Calculated properties

N2 Si1 Zn1 (112̄0) surface in #160, 9.2 Å thick | PBEsol | ionization energy: 5.46 eV
WC-type MoP (112̄0) surface, 6.5 Å thick | MACE-MPA-0 (machine-learned potential) | surface energy: 2.29 J/m2
WMoS2Se2 in Cm, sheet, 2 layers | r2SCAN+D3(BJ) | calculated band gap: 1.21 eV; vs measured: WMoS2Se2 (alloy, P63/mmc): optical gap = 1.74 eV (nanostructure, UV-Vis absorbance)
N1 Nb1 Ta1 in #157, S substituting for N (S_N) (site 1 of 2), substituted fraction x = 1/9 | rSCAN (remark: doubtful: it includes the strain energy of another functional's geometry) | substitution energy: 2.95 eV
Al1 Ga1 In1 P3 (112̄0) surface in #156, 5.9 Å thick | LDA (remark: doubtful: it includes the strain energy of another functional's geometry) | surface energy: 0.96 J/m2
Al2PSb in P-4m2, neutral Al-on-Sb antisite, 32-atom cell, from the pure elements | LDA (remark: doubtful: it includes the strain energy of another functional's geometry) | formation energy: 2.57 eV
Al3 Co1 (110) surface in #123, 9.7 Å thick | PBEsol (remark: doubtful) | density of states within about 0.2 eV of the Fermi level: 0.625 states/eV per atom
Ir1 O4 W1 in #65 | CHGNet 0.3.0 (machine-learned potential) (remark: doubtful: it relaxed to a cell whose proportions differ from the given one's by over 8%) | lowest optical phonon at the zone centre (negative if imaginary): -96.08 cm⁻¹
Ge3 Sn1 in #156 | PBEsol | volume: 25.7 Å³/atom
Ge1 O8 Si2 Sn1 in #5 | LDA | calculated band gap: 3.58 eV
Cr2 Si6 W1 in #21 | PBEsol | formation energy: -0.42 eV/atom
Ge1 O3 Pt1 (010) surface in #9, 11.7 Å thick | r²SCAN | ionization energy: 5.98 eV